Computed values

Crystal & Symmetry & Case & expt. & Method & Result \\
\hline
ordered WS$_{0.5}$Se$_{1.5}$ & P3m1 & substitutional phosphorus on the sulfur site, 1 in 4 & - & PBE+D3(BJ) & lattice constant a 3.256 Å; lattice constant c 12.44 Å; mean distance from the doped site to its 3 nearest neighbours 2.421 Å; change in volume per atom -0.679 % \\
Sn$_{3}$C$_{5}$ & P$\bar{4}$3m & - & - & DFT-PBEsol & lattice constant a 4.673 Å; density 6.772 g/cm³; mean distance to the nearest neighbour 1.842 Å; mean distance from C to its nearest neighbour 1.637 Å \\
MoWC & Pnc2 & substitutional fluorine on the carbon site (next to 4 Mo and 2 W), 25% F & - & DFT-r2SCAN & lattice constant a 5.302 Å; lattice constant b 4.723 Å; lattice constant c 6.232 Å; mean distance from the doped site to its 6 nearest neighbours 2.315 Å; change in volume per atom 4.271 % \\
AuK$_{3}$Ge$_{4}$ & Pmmn & - & a = 6.655, b = 11.911, c = 6.081 Å (on the paper's own axes) & DFT-PBEsol & lattice constant a 6.571 Å; lattice constant b 11.90 Å; lattice constant c 6.076 Å; density 4.227 g/cm³; mean distance to the nearest neighbour 2.834 Å; shortest distance between two atoms 2.555 Å \\